Task: estimate the DFT-PBEsol result for MgZnSe2 in R3m.
Answer: calculated band gap 1.56 eV

Measurements on LiInO2 (I41/amd) find an optical gap of 4.0 eV (from a Tauc plot, at an unstated temperature, by diffuse reflectance, on a powder).
Task: estimate the HSE06@PBE result for the (110) surface of LiInO2 in I41/amd (9.2 Å film).
Answer: calculated band gap 3.05 eV

Q: What does DFT-PBE give for a (10-10) film of ZnSe (about 14 Å thick, with Te for the outermost Se)?
A: The calculated band gap is 0.97 eV.

Task: estimate the HSE06@PBE result for InAl3As4 in Cm.
Answer: calculated band gap 1.96 eV

Measurements on bulk GaP (zinc blende, F-43m) find a band gap of 2.26 eV (indirect).
Q: What does HSE06@PBE give for the (110) surface of zinc-blende GaP in F-43m (7.8 Å film)?
A: The calculated band gap is 1.96 eV.

Task: estimate the DFT-HSE06 result for a ScAlN2(10-10) slab in R-3m (slab thickness = 5.3 Å).
Answer: calculated band gap 1.18 eV

Experimentally, PtS2 (1T layered, P-3m1) has a band gap of 1.03 eV (few layers, film, 3.8 nm, 77 K, STS).
Task: estimate the DFT-HSE06 result for a two-dimensional (2D) nanosheet of PtS2 in P-3m1 (1 layer thick).
Answer: calculated band gap 2.73 eV

Q: What does DFT-PBE give for Fe7Co5Ni2 in Cmmm?
A: The calculated band gap is 0.00 eV.